{"formula": "tetragonal Li₅TiNAs₂", "sg": "P4/mmm, no. 123", "xc": "PBEsol", "formation energy [eV atom⁻¹]": -0.8}
{"formula": "monoclinic Ge₄SeTe₃", "sg": "C2/m, no. 12", "xc": "PET-OMAD-S (machine-learned potential)", "formation energy [eV atom⁻¹]": -0.1}
{"formula": "PrCo10Pb3C", "sg": "Fmm2", "xc": "PBE", "formation energy [eV atom⁻¹]": 0.2}
{"formula": "Cs2PbSnI6", "sg": "P4/mmm", "xc": "MS2", "remark": "doubtful: it includes the strain energy of another functional's geometry", "formation energy [eV atom⁻¹]": -1.1}
{"formula": "Cu2ZnSnS4", "sg": "I-42m", "experiment": "Cu2ZnSnS4 (I-4): formation enthalpy -467.6 kJ/mol", "xc": "LAK", "remark": "doubtful: it includes the strain energy of another functional's geometry", "formation energy [eV atom⁻¹]": -0.7}
{"formula": "trigonal ScAlN₂ (scandium aluminum nitride)", "sg": "P3m1, no. 156", "xc": "PET-OMat-S+D3(BJ) (machine-learned potential)", "formation energy [eV atom⁻¹]": -1.6}
{"formula": "WMoO6", "sg": "P21/m", "xc": "LDA", "formation energy [eV atom⁻¹]": -2.5}
{"formula": "cubic RbO₄I", "sg": "F4̄3m, no. 216", "xc": "MACE-MPA-0 (machine-learned potential)", "formation energy [eV atom⁻¹]": -0.8}